Computed values

According to DFT (PBE), MgS (F-43m) has a Hill shear modulus of 19.79 GPa, an E_VRH of 53.07 GPa, a C11 of 69.94 GPa, a C12 of 48.33 GPa and a C44 of 29.66 GPa.
At the DFT-LDA level, tellurium-I shows a Hill shear modulus of 25.10 GPa, an E_VRH of 62.25 GPa, a C11 of 59.66 GPa, a C12 of 15.15 GPa, a C13 of 35.79 GPa and a C33 of 89.34 GPa. Experimentally, it has a shear modulus of 16.7 GPa (polycrystal, 298 K), a Young's modulus of 41.2 GPa (A8), a C11 of 32.57 GPa (single crystal), a C12 of 8.45 GPa (single crystal), a C13 of 24.5 GPa (single crystal) and a C33 of 72.2 GPa (trigonal, single crystal).
According to PET-OMat-S (machine-learned potential), TiHf2TaSi4 (Pmmm) has a Hill shear modulus of 45.87 GPa, an E_VRH of 123.6 GPa, a Voigt-Reuss-Hill Poisson ratio ν_VRH of 0.348, a polycrystalline longitudinal sound velocity of 4.731 km s⁻¹, an aggregate shear-wave velocity VS of 2.287 km s⁻¹ and a θD from elastic constants of 300.4 K.
At the SevenNet-0+D3(BJ) (machine-learned potential) level, In2GaAlSb4 (R3m) shows a Hill shear modulus of 12.51 GPa, an E_VRH of 34.33 GPa, a C11 of 60.94 GPa, a C12 of 36.31 GPa, a C13 of 35.42 GPa and a C33 of 66.59 GPa.